First-principles data

At the DFT (PBEsol) level, the Al3 As2 P1(100) surface (No. 119) (t_film = 7.9 Å) (remark: doubtful: it includes the strain energy of another functional's geometry) shows a γ_surf of 0.85 J/m².

According to LDA+SOC, ordered AlTe0.5Se0.5 (No. 187) has a V/N of 26.8 Å^3/atom.

According to DFT (PBEsol), Al5 Ga1 N6 (No. 12) has a V/N of 8.5 Å^3/atom.

According to DFT (PBE), Li3 Nb1 S4 (No. 215) has a V/N of 29.0 Å^3/atom.

At the DFT (PBEsol) level, a neutral Ca vacancy in collapsed tetragonal CaFe2As2 (I4/mmm) (25-atom cell, from the pure elements) shows a defect formation energy of 3.07 eV.

According to DFT (PBE), the As1 Ge1 P1 Zn1(11-20) surface (No. 160) (t_film = 8.0 Å) has a γ_surf of 0.44 J/m².

At the PBE+D3(BJ) level, a sheet of Janus SnSSe (P3m1) (2 layers) (remark: doubtful) shows an ionisation energy of 5.85 eV.

At the WC level, beta-Si3N4 (No. 176) shows an E_form of -1.34 eV per atom. Measurements on Si3N4 (P63/m) find a formation enthalpy of -828 kJ/mol (powder, 298.15 K, fluorine combustion calorimetry).